Simulation summary

formula, symmetry, case, theory, remark, result, lab value
BeTe2Zn, "Cm, monoclinic", -, LDA, doubtful: it includes the strain energy of another functional's geometry, relative energy vs. Pna21 ordering 17.90 meV/atom, -
As4HfNi3PdZr2, "Pm, monoclinic", -, r2SCAN, -, lattice parameter a 6.510 angstrom; unit cell dimension b 3.839 angstrom; unit cell dimension c 7.261 angstrom; mass density 8.633 g/cm3; average nearest-neighbor distance ⟨dNN⟩ 2.473 angstrom; angle β between the conventional lattice vectors a and c 91.34 °, -
ordered GaAs0.5Sb0.5, "R3m, rhombohedral", +1% biaxial strain parallel to (10-10), MACE-MPA-0 (machine-learned potential), -, cell volume per atom 27.1 A^3/atom, -
GeLaMn, "Pmmn, orthorhombic", ↑↑↓↓ spin order, HSE06, doubtful: it includes the strain energy of another functional's geometry, energy difference ΔE with respect to the FM-initialised solution -124.4 meV per Mn atom, -
BaCu3O4, "Cmmm, orthorhombic", +1.5% [001] uniaxial strain, PBEsol, -, density of states N(E) averaged over approximately EF ± 0.2 eV 0.338 states/eV per atom; near-EF spin polarization 1.43 %; uniaxial tensile stress (negative in compression) 0.877 GPa, -
La3Pt2Ge2, Immm, -, r2SCAN+rVV10, -, density of states N(E) averaged over approximately EF ± 0.2 eV 0.644 states/eV per atom, -
BiBrSe, "P6_3mc, hexagonal", -, LDA, -, cell volume per atom 29.5 A^3/atom, -
Co2Cu3Zr3, "P-62m, hexagonal", -, PET-MAD-S 1.6 (machine-learned potential), -, cell volume per atom 15.5 A^3/atom, -
Al5Ir2Ti, "I4/mmm, tetragonal", -, HSE12, -, theoretical bandgap 0.00 eV, -
K2NiF4-type Ca2GeO4, "I4/mmm, tetragonal", "(001) in-plane biaxial strain of +1.5%, no out-of-plane cell relaxation", TASK, -, electron effective mass m* 0.49 mₑ, -
BaAuCu2, R-3m, -, LDA, doubtful: it includes the strain energy of another functional's geometry, ΔEf -0.20 eV per atom, -
Co2FeHf3, "P-3m1, trigonal", -, MACE-MPA-0 (machine-learned potential), -, cell volume per atom 15.6 A^3/atom, -
CoRu8, "I4/mmm, tetragonal", -, PBEsol+DMFT, -, maximum long-time d-shell magnetic moment in the paramagnetic phase 1.558 μB; maximum short-time (τ = 0) d-shell moment 1.892 μB; quasiparticle mass enhancement 1.877, -
B11 TiAg, P4/nmm, -0.8% uniaxial strain along [110], r2SCAN, -, lattice parameter a 2.893 angstrom; unit cell dimension c 8.175 angstrom; mass density 7.560 g/cm3; average nearest-neighbor distance ⟨dNN⟩ 2.836 angstrom; shortest bond length from Ti to its first coordination sphere 2.779 angstrom; distance from Ti to its farthest first-shell neighbor 2.941 angstrom, unstrained TiAg (P4/nmm): a = 2.903 Å
Ca2MnSbO6, C2/m, -, PBEsol, not the ground state, min. optical phonon freq. at Γ (imag. as negative) 77.98 cm⁻¹, -
ordered Rb0.5K0.5ScS2, "P-6m2, hexagonal", -, HSE06, -, ΔEf -1.92 eV per atom, -